[PET-MAD-S 1.6 (machine-learned potential)] strontium tungsten oxide SrW2O6 (C2/m): volume = 14.0 Å³/atom
[LDA] magnesium cobalt phosphide MgCo2P2 (Fmmm): volume = 12.2 Å³/atom
[HSE06] Ga2SeS4 (I4/m): volume = 22.5 Å³/atom
[r2SCAN] lanthanum neptunium gold germanide LaNpAu4Ge4 (Cmmm): volume = 20.4 Å³/atom
[SevenNet-l3i5 (machine-learned potential)] SrO2 (Immm): volume = 15.5 Å³/atom [experiment: SrO2 (I4/mmm): volume = 13.76 Å³/atom (diffraction)]
[LDA] ordered GaP0.2As0.6Sb0.2 (Imm2): volume = 23.0 Å³/atom
[r2SCAN] CaCoTeO5 (C2/c): volume = 13.0 Å³/atom
[r2SCAN] magnesium hafnium titanium oxide MgHfTiO5 (Cmc21): volume = 12.2 Å³/atom
[HISS] calcium phosphide CaP2 (P21/m): volume = 20.4 Å³/atom
[r2SCAN+D3(BJ)] potassium cyanamide (K2CN2) (C2/m): volume = 17.5 Å³/atom
[OFR2] nickel palladium silicide NiPdSi (P-62m): volume = 12.5 Å³/atom
[SCAN] ordered RbKCdSn0.5Si0.5 (Amm2): volume = 37.0 Å³/atom
[PET-OMat-S (machine-learned potential)] NbRhCoGa (F-43m): volume = 14.5 Å³/atom
[SevenNet-l3i5 (machine-learned potential)] H4NCl (P-43m): volume = 9.7 Å³/atom
[rSCAN] ordered InTe0.5S0.5 (Ima2): volume = 29.9 Å³/atom
[HSE06] Nb5MoN6 (P-31m): volume = 10.5 Å³/atom
[PBEsol] Zr4Pt2NiPd (Pm): volume = 18.1 Å³/atom
[EAM (force field)] intermetallic Co2Cu2Al (R-3m): volume = 12.3 Å³/atom
[PBEsol+D3(BJ)] strontium indium gallium sulfide SrInGaS4 (I222): volume = 23.1 Å³/atom
[EAM (force field)] intermetallic AgCuAl3 (I4mm): volume = 15.9 Å³/atom
[PBEsol] intermetallic LaPdAgSn2 (P4/nmm): volume = 22.9 Å³/atom
[r2SCAN] Ti6CoS2 (P-62m): volume = 14.4 Å³/atom
[PET-OMAD-S (machine-learned potential)] ordered GeS0.5Te0.5 (P21/m): volume = 22.8 Å³/atom
[r2SCAN+rVV10] intermetallic Hf5Ru4Co (P4/mmm): volume = 16.4 Å³/atom
[r2SCAN] ordered BeGeP0.5Sb1.5 (C2): volume = 23.2 Å³/atom
[r2SCAN+rVV10] magnesium manganese fluoride MgMn2F6 (R-3): volume = 14.3 Å³/atom
[r2SCAN] Y4CS2 (Cmmm): volume = 22.7 Å³/atom
[PET-OMat-S (machine-learned potential)] Na4C4P3N (Fmm2): volume = 22.2 Å³/atom
[SevenNet-0 (machine-learned potential)] CuGaOS (P21/c) (remark: doubtful: it relaxed to a cell whose proportions differ from the given one's by over 8%): volume = 17.1 Å³/atom
[r2SCAN] calcium magnesium arsenide CaMg5As4 (P-3m1): volume = 22.2 Å³/atom
[MACE-MPA-0 (machine-learned potential)] MnCo5Ga4 (P4/mmm): volume = 12.0 Å³/atom
[LAK] calcium palladium aluminum germanide CaPdAl2Ge (Fmm2): volume = 19.4 Å³/atom